Computed values

formula & space group & system & theory & remark & result & expt. \\
\hline
Ni2ZnTi & Fm-3m & - & DFT (PBEsol) & - & cell volume per atom 12.1 Å3/atom & - \\
BaCaHf2O6 & P4/mmm & - & DFT (PBEsol) & - & calculated Eg^dir 3.680 eV & - \\
HfTi3Si4 & Pm & +0.5% biaxial strain in the (001) plane & DFT (PBEsol) & - & cell parameter a 5.061 angstrom; lattice parameter b 3.672 angstrom; cell parameter along the c axis 6.536 angstrom; volumetric mass density 5.939 g/cm3; average nearest-neighbor distance 2.499 angstrom; shortest Ti–X distance (X in the first shell) 2.549 angstrom & - \\
Ge3Si2 & R3m & - & RPBE & doubtful: it includes the strain energy of another functional's geometry & enthalpy of formation 0.04 eV/atom & - \\
Mn3ScB4O12 & R32 & - & r2SCAN meta-GGA & - & net spin moment 0.60 μB/atom & - \\
cubic perovskite SnCsBr3 & - & - & DFT-LDA & - & cell volume per atom 36.5 Å3/atom & - \\
zircon-type VLuO4 & I41/amd & - & DFT (PBEsol) & doubtful & harmonic mean of the directional hole effective masses 4.243 m_e & - \\
TaAgCs2S4 & Fddd & +1.5% [100] uniaxial strain & PET-OMAD-S (machine-learned potential) & - & cell volume per atom 31.7 Å3/atom & unstrained TaAgCs2S4 (Fddd): volume 32.40 Å³/atom (diffraction) \\
Mo3W & P2/m & (001)-plane biaxial strain: -3% & BLYP & - & electronic DOS in a window of about ±0.2 eV centered on the Fermi energy 0.625 states/eV per atom & - \\
Rb3NbSe4 & I-42m & - & PET-OMat-S (machine-learned potential) & without LO-TO splitting & highest optical phonon frequency at Γ 304 cm⁻¹ & - \\
LiAsO3 & R3m & - & SevenNet-l3i5+D3(BJ) (machine-learned potential) & doubtful: it relaxed to a cell whose proportions differ from the given one's by over 8% & lowest q = 0 optical phonon frequency ν_opt (minus sign if imaginary) -51.35 cm⁻¹ & - \\
bridgmanite (MgSiO3) & - & - & DFT (PBEsol) & - & cell volume per atom 8.2 Å3/atom & volume 8.12 Å³/atom (diffraction) \\
TiZnLa2O6 & Fm-3m & - & DFT (PBEsol) & - & conduction-band effective mass 0.59 m_e & - \\
TiMgO3 & R3m & - & DFT (PBEsol) & - & lowest q = 0 optical phonon frequency ν_opt (minus sign if imaginary) -109.6 cm⁻¹ & - \\
rock-salt PbSe & Fm-3m & (001)-plane biaxial strain: -1% & GFN1-xTB (tight binding) & - & E(ε) − E(0) 4.773 meV/atom; average in-plane stress (tensile positive) -3.012 GPa & - \\
HgBa2B2O6 & R-3m & - & DFT (PBEsol) & - & harmonic mean of the directional hole effective masses 1.389 m_e & - \\
WMo2N3 & P-3m1 & +1.6% biaxial strain in the (0001) plane & PET-MAD-S 1.6 (machine-learned potential) & - & cell volume per atom 10.2 Å3/atom & - \\
rutile MgF2 & P42/mnm & - & DFT (PBE) & without LO-TO splitting & highest optical phonon frequency at Γ 494 cm⁻¹ & highest zone-centre phonon 511.2 cm⁻¹ (rutile, single crystal, 300 K, Raman spectroscopy) \\
SnTiS4 & - & two-dimensional (2D) nanosheet, ε_biax = +1.2% in plane & DFT (PBE) & - & E(ε) − E(0) 2.638 meV/atom; mean normal membrane stress (tension positive) 0.980 N/m & - \\
Mo3TaN4 & R-3m & 6 GPa & DFT (PBE) & - & volume strain εV -1.776 % & - \\
YLuSi2O7 & C2/c & - & HSE06 hybrid DFT & - & calculated bandgap 6.55 eV & - \\
CuAu-type InGaP2 & - & (001)-plane biaxial strain: +0.8% & DFT (PBEsol) & - & E(ε) − E(0) 0.901 meV/atom; average in-plane stress (tensile positive) 0.852 GPa & - \\
GaW4S8 & F-43m & - & DFT (PBE) & doubtful: the average over energy may be far from the value at the Fermi level itself, and can even change the other way & electronic DOS in a window of about ±0.4 eV centered on the Fermi energy 0.375 states/eV per atom & - \\
Heusler GaMnCo2 & - & - & WC & - & net spin moment 1.02 μB/atom & saturation moment per atom 1 μB (cubic Heusler) \\